Simulation summary

We ran r2SCAN on Cu2FeSiS4 [#31] and found that its E_f is -0.6 eV/atom.

When the gallium aluminum telluride GaAlTe3 [#9] is calculated with r2SCAN+rVV10, the E_f is -0.5 eV/atom.

We ran r2SCAN+rVV10 on indium oxide chloride [#59] and found that its E_f is -1.7 eV/atom.

We ran r2SCAN on the yttrium hafnium oxide Y2HfO5 [#62] and found that its E_f is -3.8 eV/atom.

When Ba2Cd(BO3)2 [C2/m] is calculated with r2SCAN, the E_f is -2.7 eV/atom.

When strontium oxide chloride [#186] is calculated with r2SCAN+rVV10, the E_f is -3.0 eV/atom.

We ran r2SCAN+U on usovite-type Ba2CaCuCr2F14 and found that its E_f is -3.5 eV/atom.

We ran r2SCAN on NiTa3S6 [P6322] and found that its E_f is -1.2 eV/atom.

When the zinc nickel platinum oxide ZnNiPtO4 [#74] is calculated with r2SCAN+U, the E_f is -1.2 eV/atom.

We ran r2SCAN on Ga2Ge2O7 [C2/m] and found that its E_f is -1.9 eV/atom.

We ran r2SCAN on stetindite (cerium(IV) orthosilicate) and found that its E_f is -3.3 eV/atom. In the lab, it shows a formation enthalpy of -1972 kJ/mol (powder, 298 K, oxide melt solution calorimetry).

When K2Zn4Mn2Si4O15 [#44] is calculated with r2SCAN+U, the E_f is -2.5 eV/atom.

We ran r2SCAN on tantalum oxide phosphate [#62] and found that its E_f is -2.8 eV/atom.

We ran r2SCAN+rVV10 on AuBrF6 [#4] and found that its E_f is -1.1 eV/atom.

We ran r2SCAN on La2(CN2)NCl [#65] and found that its E_f is -1.6 eV/atom.

We ran r2SCAN+U on the sodium manganese oxide Na14Mn2O9 [#147] and found that its E_f is -1.5 eV/atom.

When CuZn(OH)3Cl [P21/m] is calculated with r2SCAN+rVV10, the E_f is -1.2 eV/atom.

We ran r2SCAN+U on CoFeO(PO4) [Pnma] and found that its E_f is -2.0 eV/atom.

When Sr4SnTe5 [I4/mmm] is calculated with r2SCAN+rVV10, the E_f is -1.7 eV/atom.

When Ba2Ta6O15(TeO3)2 [#12] is calculated with r2SCAN, the E_f is -2.8 eV/atom.

When the magnesium phosphide MgP2 [#96] is calculated with r2SCAN, the E_f is -0.5 eV/atom.

When Na2Fe(SO4)F3 [#11] is calculated with r2SCAN+U, the E_f is -2.3 eV/atom.

We ran r2SCAN+rVV10 on indium sesquiselenide [#109] and found that its E_f is -0.6 eV/atom. As measured, In2Se3 (phase not stated) has a formation enthalpy of -82 kcal/mol (298 K).

When the gallium aluminum telluride Ga2AlTe3 [#12] is calculated with r2SCAN+rVV10, the E_f is -0.4 eV/atom.